Calculated properties

HfN2Nb [P-6m2] by DFT-PBE → cell volume per atom 11 Å³/atom
AuBi3 [Fm-3m] by SevenNet-0 (machine-learned potential) → enthalpy of formation 0.1 eV/atom
C6Si5Sn [P3m1], ε_[0001] = -1.5%, uniaxial by r²SCAN+D3(BJ)-ATM → ΔE vs. the undeformed cell 4.151 meV/atom, uniaxial stress (+ tensile, − compressive) -8.005 GPa
Cd2Na3 [P4/mmm], at 2 GPa by DFT-PBEsol → lattice constant a 3.748 Å, unit-cell parameter c 17.45 Å, crystal density 3.981 g cm⁻³, mean nearest-neighbour distance 3.146 Å, avg. 1NN shell distance (Cd site) 3.147 Å
BePd [Pm-3m], with the lattice vectors of BeNi by DFT-PBE (remark: without LO-TO splitting) → maximum zone-center phonon frequency (no LO-TO splitting) 560 cm^-1
HfPtSe6Ti [P3m1], biaxial ε∥ = +3%, (0001) plane by PBE+D3(BJ) (remark: doubtful) → density of states within about 0.2 eV of the Fermi energy 0.258 states/eV per atom
HfO6Pb2Sn [P4/mmm], with the lattice vectors of Pb2TiSnO6 by DFT-PBEsol → computed energy gap 2.5 eV
AlN4ScY2 [Pmm2], with the lattice vectors of Y2GaAlN4 by DFT-PBE → me* 0.43 m_0
beta-NOTa, ε_[001] = -2.4%, uniaxial by DFT-PBE → cell volume per atom 11 Å³/atom [experiment: unstrained NOTa (P21/c): volume 10.66 Å³/atom (diffraction)]
germanium diselenide [Fdd2] by DFT-r2SCAN → computed energy gap 1.8 eV [experiment: GeSe2 (amorphous): optical gap 2.1 eV (298 K)]
Pb2HfZrO6 [P4/mmm] by DFT (LDA) → computed smallest direct gap 2.352 eV
InSn [P3m1] by DFT-PBE → density of states within about 0.2 eV of the Fermi energy 0.506 states/eV per atom, mean carrier speed at the Fermi energy 9.204 10⁵ m/s
Ge2Sb2Se2Te3 [Cm], +4.5% (001) biaxial strain, out-of-plane dimension fixed by DFT-PBE (remark: doubtful: the gap is so narrow that the bands may be crossed or inverted) → computed smallest direct gap 0.292 eV
SnGe [F-43m], +3% biaxial strain in the (001) plane by PET-OMAD-S (machine-learned potential) → ΔE vs. the undeformed cell 10.36 meV/atom, average in-plane normal stress (+ tensile, − compressive) 1.917 GPa
InAlN2 [Pmn21], on the lattice of GaAlN2 by DFT-PBEsol → computed energy gap 1.5 eV [experiment: Al0.5In0.5N (alloy, wurtzite, P63mc): optical gap 2.56 eV (film, sputtered on sapphire, degenerate n-type 10^20-10^21 cm-3, Burstein-Moss shifted)]
rutile PtO2 [P42/mnm] by DFT-PBE → cell volume per atom 11 Å³/atom
Hf2SSeTe6W2 [Pm] by DFT-HSE06 → computed energy gap 0.0 eV
Ge4IrNi2Pd [Pm] by DFT-PBE (remark: doubtful: the average over energy may be far from the value at the Fermi level itself, and can even change the other way) → density of states within about 0.2 eV of the Fermi energy 0.324 states/eV per atom
GaInPSb [Pmm2], biaxial ε∥ = +1%, (001) plane by DFT-PBEsol → ΔE vs. the undeformed cell 1.347 meV/atom, average in-plane normal stress (+ tensile, − compressive) 0.830 GPa
A-type Y2O3 [P-3m1], -0.5% biaxial strain in the (0001) plane by revPBE → me* 0.79 m_0
GeHf2O6 [P-3m1] by optB88-vdW (remark: doubtful: it includes the strain energy of another functional's geometry) → enthalpy of formation -2.9 eV/atom
Ge2Si5Sn [P3m1], biaxial ε∥ = -0.8%, (0001) plane by rev-vdW-DF2 → cell volume per atom 23 Å³/atom
NbSnSe2Te2, sheet by DFT (LDA) → density of states within about 0.2 eV of the Fermi energy 0.436 states/eV per atom
C2N3V5 [R-3m], at 8 GPa by LAK → density of states within about 0.2 eV of the Fermi energy 0.581 states/eV per atom
Tl [P63/mmc] by DFT-PBEsol → cell volume per atom 29 Å³/atom [experiment: volume 28.04 Å³/atom (5 K, diffraction)]
Cr4GeS8 [F-43m], with the lattice vectors of V4GeS8 by RPBE → magnetic moment per atom 0.9 μ_B/atom
C4HfMo2Ti [C2/m], ε_[010] = -3%, uniaxial by DFT-r2SCAN → lattice constant a 10.48 Å, lattice constant b 3.001 Å, unit-cell parameter c 5.473 Å, crystal density 9.133 g cm⁻³, mean nearest-neighbour distance 2.146 Å, d_min(C–first shell) 2.119 Å
CGe2O6 [C222] by MACE-MPA-0+D3(BJ) (machine-learned potential) → enthalpy of formation -1.4 eV/atom
AgNaO [P4/nmm] by DFT-PBEsol → crystal density 5.612 g cm⁻³, mean nearest-neighbour distance 2.392 Å
Ba3HfS9Sn2 [Cmmm], with the lattice vectors of Pb3HfSn2S9 by DFT-PBE (remark: doubtful) → density of states within about 0.4 eV of the Fermi energy 0.223 states/eV per atom
Ba2O6TiZr [Amm2], ε_[100] = -1%, uniaxial by DFT (LDA) → me* 0.70 m_0
Au3ClCsP [P3m1] by DFT-PBE → elastic stiffness constant C13 6.24 GPa, elastic stiffness constant C33 8.62 GPa, elastic stiffness constant C44 2.84 GPa